Simulation summary

beryllium silver tin selenide (BeAg₂SnSe₄) [No. 121], +2% biaxial strain parallel to (001) by PET-MAD-S 1.6 (machine-learned potential) -> atomic volume 25.0 Å³ per atom
Ir₆Ge₂Si [No. 189] by rMS-RPBEl -> atomic volume 13.8 Å³ per atom
C₁₂H₄F₄Cl₂O₂ [No. 2], at 3 GPa by r²SCAN+D3(BJ) -> atomic volume 10.6 Å³ per atom
CaIrO3-type Al₂O₃, at 3 GPa by rigid-ion Morse (force field) -> atomic volume 8.0 Å³ per atom; vs experiment: Al2O3 (R-3c) at ambient pressure: volume = 8.49 Å³/atom (diffraction)
CaZrSiGeO₇ [No. 1] by GGA-PBEsol -> atomic volume 12.9 Å³ per atom
Ti-Ru-Ga compound Ti₆RuGa₂ [No. 189] by r²SCAN -> atomic volume 16.3 Å³ per atom
AlB2 [P6/mmm], -2% uniaxial strain along [1-100] by r²SCAN+D3(BJ)-ATM -> atomic volume 8.2 Å³ per atom
BaIrGeO6 [P312] by N12 -> atomic volume 14.4 Å³ per atom
Rh4Ni3PtGe4 [P-43m], at 9 GPa by PET-OMAD-S (machine-learned potential) -> atomic volume 13.9 Å³ per atom
mercury selenide (HgSe) [No. 136] by PBEsol+D3(BJ) -> atomic volume 29.7 Å³ per atom; vs experiment: HgSe (F-43m): volume = 27.98 Å³/atom (diffraction)
Cd₃Sn₂Se₃TeS [No. 8] by PET-OMat-S (machine-learned potential) -> atomic volume 32.3 Å³ per atom
Cs₂NaNbOF₅ [No. 107], uniaxial strain ∥ [110]: -0.5% by SevenNet-0 (machine-learned potential) -> atomic volume 18.1 Å³ per atom